Task: estimate the PBEsol result for RuLa (P63/mmc).
Answer: frequency of the lowest Γ-point optical mode (negative values denote imaginary frequencies) 50.78 cm-1, ρ_ab (phonon-limited, 300 K) 58.17 μΩ cm, c-axis ρ_e-ph at 300 K 6.484 μΩ cm, electron-phonon interaction constant lambda 0.548 and electron MFP at 300 K 7.927 nm

Task: estimate the SevenNet-0 (machine-learned potential) result for sodium lanthanum titanate (C2/m).
Answer: bulk modulus 65 GPa

Task: estimate the HSE06 result for Cs2CaMgP2 (P-4m2).
Answer: calculated minimum direct band gap 2.278 eV

Task: estimate the optB88-vdW result for Ga2Zn2AlBa (P-3m1) (in the unit cell of BaMgZn2Ga2).
Answer: electronic density of states near the Fermi level (within about 0.2 eV) 0.476 states/eV per atom

Q: What does rVV10 give for In4TeSeS2 (R3m)?
A: The frequency of the lowest Γ-point optical mode (negative values denote imaginary frequencies) is 18.43 cm-1.

Task: estimate the r2SCAN+SOC result for ZnAg2Mg (P4/mmm) (remark: doubtful).
Answer: Fermi velocity averaged over the Fermi surface 13.35 10⁵ m/s

Task: estimate the PET-OMAD-S (machine-learned potential) result for barium zinc tungstate (Fm-3m) (+1.2% equibiaxial strain in (110)).
Answer: frequency of the lowest Γ-point optical mode (negative values denote imaginary frequencies) 97.55 cm-1

Q: What does r2SCAN+SOC give for AlCuRh2 (Fm-3m)?
A: The electronic density of states near the Fermi level (within about 0.2 eV) is 0.895 states/eV per atom.

Task: estimate the PBEsol result for RuTaN (P4/nmm).
Answer: C33 467.3 GPa, C44 145.4 GPa, free-carrier plasma energy averaged over all directions 5.333 eV, basal-plane Drude plasma energy ħω_p 6.306 eV, ω_p ∥ c 2.406 eV and directionally averaged resistivity–mean free path product 8.787 10⁻¹⁶ Ω m²

Measurements on Fe2MnSi (Fm-3m) find a volume of 10.92 Å³/atom (diffraction).
Task: estimate the HSE06 result for L21 Fe2MnSi (remark: doubtful).
Answer: volume per atom 12.4 Å³ per atom

Q: What does PET-MAD-S 1.6 (machine-learned potential) give for Zn3HgMgS5 (R3m)?
A: The C44 is 21.45 GPa, the isotropic Poisson ratio (VRH) is 0.332, the isotropic aggregate V_P is 4.698 km s⁻¹, the transverse elastic wave velocity in the polycrystal is 2.356 km s⁻¹ and the elastic Debye temperature θ_D is 283.4 K.

Task: estimate the r2SCAN result for Cd4SSe3 (R3m).
Answer: ΔH_f -0.77 eV/atom

Task: estimate the LDA result for PtRh2Ir (I4/mmm) (remark: doubtful: it includes the strain energy of another functional's geometry).
Answer: ΔH_f 0.00 eV/atom

Task: estimate the vdW-DF3-opt2 result for PdCa2O4 (Cmmm).
Answer: average electron effective mass 1.24 mₑ

Task: estimate the PET-OMat-S (machine-learned potential) result for Mg4RbP2Sb (P4/mmm).
Answer: frequency of the lowest Γ-point optical mode (negative values denote imaginary frequencies) 22.04 cm-1, mean phonon thermal conductivity κ_ph at a temperature of 300 K 1.320 W/(m K), in-plane (⊥ c) lattice thermal conductivity at 300 K 1.845 W/(m K), phonon thermal conductivity along the c-axis at 300 K 0.271 W/(m K) and isotopically pure lattice thermal conductivity κ_pure at 300 K, averaged over x, y and z 1.351 W/(m K)

Task: estimate the PBEsol result for MgSb2O6 (P-31m).
Answer: bulk modulus 120 GPa

Task: estimate the PET-MAD-S 1.6 (machine-learned potential) result for TiP-type HfP (P63/mmc).
Answer: volume per atom 17.9 Å³ per atom

Task: estimate the PBEsol result for AlTa4Ge (I422).
Answer: bulk modulus 204 GPa

Task: estimate the WC result for β-cristobalite silica (I-42d) (+4.5% equibiaxial strain in (100)).
Answer: energy relative to the unstrained structure 19.23 meV atom⁻¹ and mean biaxial stress (tension positive) 4.629 GPa

Task: estimate the PET-OMat-S (machine-learned potential) result for InB4P5 (R3m).
Answer: volume per atom 14.4 Å³ per atom

Task: estimate the r2SCAN result for Ti8Ni2AgPd (I4/mmm).
Answer: volume per atom 15.5 Å³ per atom

Task: estimate the rVV10 result for Nb4S3Se5 (P3m1) (+1.2% uniaxial strain parallel to [1-100]).
Answer: electronic density of states near the Fermi level (within about 0.4 eV) 0.750 states/eV per atom, energy relative to the unstrained structure 1.288 meV atom⁻¹ and longitudinal stress in uniaxial tension (+) or compression (−) 1.454 GPa

Task: estimate the LAK result for Si4C3Ge (P-43m) (pressurized to 3 GPa).
Answer: electronic density of states near the Fermi level (within about 0.2 eV) 0.107 states/eV per atom

Q: What does HSE06 give for Sn4SiGe3 (Pmm2) (shear strain of +4.5% between the [001] and [100] directions)?
A: The energy relative to the unstrained structure is 7.579 meV atom⁻¹ and the shear stress is 1.878 GPa.